Simulation summary

| formula | space group | system | functional | mean atomic volume [A^3/atom] | experimental value |
|---|---|---|---|---|---|
| PdSTe | P3m1, no. 156 | - | LDA | 19 | - |
| SnH4 | Cmcm | - | PBEsol | 10 | - |
| CeNi5 | P6/mmm | at 12 GPa, started as Imm2 | MACE-MPA-0 (machine-learned potential) | 13 | CeNi5 (P6/mmm) at ambient pressure: volume = 13.62 Å³/atom (diffraction) |
| GaAl3As3Sb | Ima2 | - | PBEsol | 24 | - |
| ordered TiSi<sub>0.5</sub>Ge<sub>0.5</sub> | P2<sub>1</sub>/m, no. 11 | under biaxial strain of +0.5% in the (001) plane | PBEsol | 15 | - |
| SrZrO<sub>3</sub> (SZO) | Imma, no. 74 | - | PBEsol | 14 | SrZrO3 (Pnma): volume = 13.79 Å³/atom (diffraction) |
| Mg<sub>2</sub>Na<sub>2</sub>CS | P4mm, no. 99 | under biaxial strain of -1.5% in the (001) plane | SevenNet-l3i5 (machine-learned potential) | 18 | - |
| ordered GaAs<sub>0.75</sub>Sb<sub>0.25</sub> | Amm2, no. 38 | - | PET-MAD-S 1.6+D3(BJ) (machine-learned potential) | 24 | - |
| elpasolite Rb2KGaF6 | Fm-3m | - | PET-OMat-S (machine-learned potential) | 18 | - |
| NiCoFeSi<sub>6</sub> | Imm2, no. 44 | - | PBEsol | 13 | - |
| B1 zirconium carbide | - | - | PBE | 13 | volume = 12.98 Å³/atom (298 K, diffraction) |
| cubic perovskite rubidium manganese fluoride | Pm-3m, no. 221 | - | LAK | 15 | - |
| rutile iridium oxide | - | under biaxial strain of -1% in the (110) plane | PET-MAD-S 1.6 (machine-learned potential) | 10 | unstrained IrO2 (P42/mnm): volume = 10.68 Å³/atom (diffraction) |
| LiK<sub>3</sub>Cs<sub>2</sub>O<sub>2</sub>Te | P-4m2, no. 115 | - | r2SCAN | 33 | - |
| InTe | Fm-3m | - | r²SCAN+D3(BJ) | 30 | volume = 29.22 Å³/atom (diffraction) |
| SnPbO<sub>2</sub>S | I4mm, no. 107 | - | PBE+D3(BJ) | 17 | - |
| ZrLaNO<sub>2</sub> | Pmma, no. 51 | - | r2SCAN | 14 | - |
| HfSi<sub>2</sub> (hafnium disilicide) | Fddd, no. 70 | - | PBEsol | 16 | HfSi2 (Cmcm): volume = 16.23 Å³/atom (diffraction) |
| ZrO2 | P42/nmc | -0.75% uniaxial strain along [110] | PBE | 11 | unstrained ZrO2 (P42/nmc): volume = 11.13 Å³/atom (diffraction) |
| ordered InSe<sub>0.5</sub>S<sub>0.5</sub> | P-6m2, no. 187 | under biaxial strain of -1% in the (0001) plane | vdW-DF-C09 | 27 | - |
| Ti<sub>5</sub>Ge<sub>3</sub> | P6<sub>3</sub>/mcm, no. 193 | - | MACE-MPA-0 (machine-learned potential) | 16 | volume = 16.06 Å³/atom (diffraction) |
| TiNa<sub>4</sub>P<sub>2</sub>O<sub>9</sub> | Cmme, no. 67 | uniaxially strained by +1% along [001] | PET-OMAD-S (machine-learned potential) | 13 | - |
| BiLi<sub>2</sub>Cl<sub>5</sub> | I4/m, no. 87 | - | PBE | 26 | - |
| ordered GaP<sub>0.5</sub>Sb<sub>0.5</sub> | P-4m2, no. 115 | - | PBE+D4 | 24 | - |